Computed values

Zr2TiS3H3I3 (space group Cm) by HSE06+D3(BJ) -> calculated smallest direct gap 2.257 eV, directionally averaged hole effective mass (harmonic mean) 1.372 m0, isotropic shear modulus μ (Hill approximation) 36.09 GPa, E_Hill 89.09 GPa, νH 0.234
CdSiF6 (space group R-3), +2% biaxial strain in the (10-10) plane by SevenNet-0 (machine-learned potential) -> mean atomic volume 14.0 Å3/atom
In2BiSbS6 (space group Pmn21) by AM05 (remark: doubtful: it includes the strain energy of another functional's geometry) -> mixing energy relative to InSbS3 and InBiS3 in the Pnma structure 1.191 meV per atom
Hf2Sn (space group Cmmm), +2% biaxial strain in the (100) plane, other dimensions held by PET-OMat-S (machine-learned potential) -> strain energy per atom 11.39 meV per atom, half-trace of the in-plane stress tensor (compression negative) 3.999 GPa
Si2Al (space group P4/mmm) by DFT-HSE06 -> calculated band gap Eg 0.00 eV
Swarts reagent (SbF3) (space group Ama2) by rVV10 (remark: without LO-TO splitting) -> highest phonon wavenumber at q = 0 (without LO–TO splitting) 520 1/cm
Ba2TlTaO6 (space group Fm-3m), +1.6% uniaxial strain along [001], other dimensions held by DFT-r2SCAN -> softest optical mode frequency at q = 0 (negative if unstable) -90.69 1/cm
BiAsOS2 (space group Ima2) by DFT-PBEsol -> E_f -0.42 eV atom⁻¹
Pd2PtSn (space group P4/mmm), -3% biaxial strain in the (001) plane by DFT-HSE06 -> softest optical mode frequency at q = 0 (negative if unstable) 83.96 1/cm
BaCaZnAg (space group Amm2) by vdW-DF2 (remark: doubtful: it includes the strain energy of another functional's geometry) -> E_f -0.37 eV atom⁻¹
ordered Cd0.8Zn0.2S0.8Te0.2 (space group I-4m2) by PET-MAD-S 1.6 (machine-learned potential) -> incompressibility 57 GPa
Fr2ZnH4 (space group I4/mmm) by DFT-PBEsol -> calculated band gap Eg 1.20 eV
Ga4NAs2Sb (space group I-42m), at 1.5 GPa by DFT-r2SCAN (remark: without LO-TO splitting) -> highest phonon wavenumber at q = 0 (without LO–TO splitting) 539 1/cm
ordered GaP0.8Sb0.2 (space group R3m), at 3 GPa by PET-MAD-S 1.6 (machine-learned potential) -> softest optical mode frequency at q = 0 (negative if unstable) 42.88 1/cm
W2AlC (space group P63/mmc) by DFT (LDA) -> density of states within about 0.2 eV of the Fermi energy 0.638 states/eV per atom
MgZnSn (space group P63mc) by PET-MAD-S 1.6 (machine-learned potential) -> mean atomic volume 21.0 Å3/atom
ordered Sn0.5Ge0.25Si0.25 (space group P3m1) by DFT-PBEsol -> E_f 0.12 eV atom⁻¹
ordered Ta1.5Nb0.5Mn (space group Fmm2) by DFT-PBEsol -> density of states within about 0.4 eV of the Fermi energy 1.220 states/eV per atom, isotropic shear modulus μ (Hill approximation) 37.97 GPa, E_Hill 107.7 GPa, frequency of the highest optical mode at Γ in the computed cell 265.2 1/cm, mixing energy relative to Nb2Mn and Ta2Mn in the I4/mcm structure -1.134 meV per atom, νH 0.419
Al2PAs (space group R3m), +2.25% biaxial strain in the (0001) plane by RS-DDH -> calculated smallest direct gap 2.522 eV
IrGe (space group P213) by DFT-PBEsol -> softest optical mode frequency at q = 0 (negative if unstable) 91.58 1/cm
silver indium disulfide (AgInS2) (space group P3m1), on the lattice of AgInSe2 by DFT-r2SCAN (remark: doubtful: a control may not isolate what it is meant to, or may not be quite as described) -> average distance from the S site to its 4 nearest neighbors 2.656 Å
CdTlPSe (space group R3m) by PET-MAD-S 1.6 (machine-learned potential) -> C44 13.78 GPa, νH 0.338, polycrystalline P-wave velocity 3.482 km s⁻¹, isotropic aggregate VS 1.721 km s⁻¹, Debye temperature from elastic wave velocities 188.7 K
zinc-blende aluminium nitride, -0.5% uniaxial strain along [111] by DFT (LDA) -> mean atomic volume 10.2 Å3/atom [experimental value: unstrained AlN (P63mc): volume = 10.43 Å³/atom (diffraction)]
ordered Cd0.5Hg0.5Se (space group P3m1), 2 + 2 superlattice by DFT-r2SCAN (remark: doubtful) -> orientation-averaged phonon thermal conductivity at 300 K 0.975 W/mK, isotropic average of the lattice thermal conductivity tensor at 300 K in the absence of isotopic disorder 0.980 W/mK